{"compound": "Zr4GaSi", "space_group": "I422", "method": "GGA-PBEsol", "average volume per atom [Å3/atom]": 19.3}
{"compound": "LuAgMo2O8", "space_group": "P-3m1", "system": "at 15 GPa", "method": "PET-OMat-S (machine-learned potential)", "average volume per atom [Å3/atom]": 14.0}
{"compound": "Cd4HgZnTe6", "space_group": "P3m1", "method": "Stillinger-Weber (force field)", "average volume per atom [Å3/atom]": 32.9}
{"compound": "BaSr2Sc4O9", "space_group": "R-3m", "method": "MACE-MPA-0 (machine-learned potential)", "average volume per atom [Å3/atom]": 14.4}
{"compound": "As8SeS5Te6", "space_group": "Pm", "method": "rev-vdW-DF2", "average volume per atom [Å3/atom]": 24.6}
{"compound": "Fe7Co5PtNi", "space_group": "P4mm", "system": "at 10 GPa", "method": "MACE-MPA-0 (machine-learned potential)", "average volume per atom [Å3/atom]": 11.5}
{"compound": "Ta5Mn3", "space_group": "P4/mmm", "system": "+2.25% uniaxial strain along [001]", "method": "GGA-PBEsol", "average volume per atom [Å3/atom]": 15.1}
{"compound": "CrRu2MgZn", "space_group": "Pmmn", "system": "+2.25% biaxial strain parallel to (100)", "method": "HSE", "average volume per atom [Å3/atom]": 14.4}
{"compound": "Pb2HfTiO6", "space_group": "I4/mmm", "method": "r²SCAN", "average volume per atom [Å3/atom]": 13.1}
{"compound": "h-ditungsten trinitride", "method": "r2SCAN+D3(BJ)", "average volume per atom [Å3/atom]": 11.1}
{"compound": "C2H10N2OTe3W", "space_group": "P21/c", "method": "HSE06+D3", "average volume per atom [Å3/atom]": 14.4}
{"compound": "HfMo2N2", "space_group": "Immm", "method": "vdW-DF3-opt1", "average volume per atom [Å3/atom]": 11.8}
{"compound": "cubic PbHfO3", "space_group": "Pm-3m", "method": "r2SCAN+rVV10", "average volume per atom [Å3/atom]": 13.9, "expt.": "PbHfO3 (Pbam): volume = 14.10 Å³/atom (100 K, diffraction)"}
{"compound": "HgBrI", "space_group": "Cmc21", "system": "at 4 GPa", "method": "rev-vdW-DF2", "average volume per atom [Å3/atom]": 29.1}
{"compound": "Hf2Ni3CuAl2", "space_group": "P3m1", "system": "at 3 GPa", "method": "SevenNet-0 (machine-learned potential)", "average volume per atom [Å3/atom]": 14.4}
{"compound": "MoNbCo2Si4", "space_group": "P-4m2", "method": "GGA-PBEsol", "average volume per atom [Å3/atom]": 12.7}
{"compound": "CaAu5Si2", "space_group": "Immm", "system": "+1% uniaxial strain along [010]", "method": "r²SCAN", "average volume per atom [Å3/atom]": 19.1}
{"compound": "CuGeSiP3", "space_group": "Cc", "method": "PET-MAD-S 1.6 (machine-learned potential)", "average volume per atom [Å3/atom]": 18.5}
{"compound": "UPdSb2", "space_group": "P4/nmm", "method": "GGA-PBEsol", "average volume per atom [Å3/atom]": 21.8}
{"compound": "C3I3N3", "space_group": "R-3c", "system": "at 3 GPa", "method": "r2SCAN+rVV10", "average volume per atom [Å3/atom]": 18.7}
{"compound": "ClI", "space_group": "P21/c", "method": "vdW-DF", "average volume per atom [Å3/atom]": 38.8}
{"compound": "Pd6Si", "space_group": "P4/mmm", "system": "at 6 GPa", "method": "LDA", "average volume per atom [Å3/atom]": 14.0}
{"compound": "bismuth selenoiodide (BiSeI)", "space_group": "P21/m", "method": "rev-vdW-DF2", "average volume per atom [Å3/atom]": 35.6, "expt.": "BiSeI (Pnma): volume = 32.34 Å³/atom (293 K, diffraction)"}
{"compound": "C4H5NO4Se", "space_group": "P-1", "method": "HSE06+D3(BJ)", "average volume per atom [Å3/atom]": 10.7}
{"compound": "hexagonal zinc telluride", "space_group": "P63mc", "system": "initial structure: wurtzite", "method": "PET-OMAD-S (machine-learned potential)", "average volume per atom [Å3/atom]": 28.0, "expt.": "volume = 27.59 Å³/atom (diffraction)"}
{"compound": "K2TaNbO6", "space_group": "Imm2", "method": "GGA-PBEsol", "average volume per atom [Å3/atom]": 12.7}
{"compound": "NbAu3Zn2", "space_group": "P4/mmm", "method": "GGA-PBEsol", "average volume per atom [Å3/atom]": 15.9}
{"compound": "C4H11NO2S", "space_group": "Pmn21", "method": "r2SCAN+D3(BJ)", "average volume per atom [Å3/atom]": 8.4, "expt.": "volume = 8.89 Å³/atom (100 K, diffraction)"}
{"compound": "In4Al2SbAs5", "space_group": "P3m1", "method": "GGA-PBEsol", "average volume per atom [Å3/atom]": 27.4}
{"compound": "NaLuTe2", "space_group": "P63/mmc", "method": "r²SCAN", "average volume per atom [Å3/atom]": 31.3}
{"compound": "tetragonal strontium stannate", "system": "at 1.5 GPa", "method": "LDA", "average volume per atom [Å3/atom]": 12.9, "expt.": "SrSnO3 (Pnma) at ambient pressure: volume = 13.13 Å³/atom (diffraction)"}
{"compound": "TaNb3N4", "space_group": "P21/m", "method": "r²SCAN", "average volume per atom [Å3/atom]": 10.8}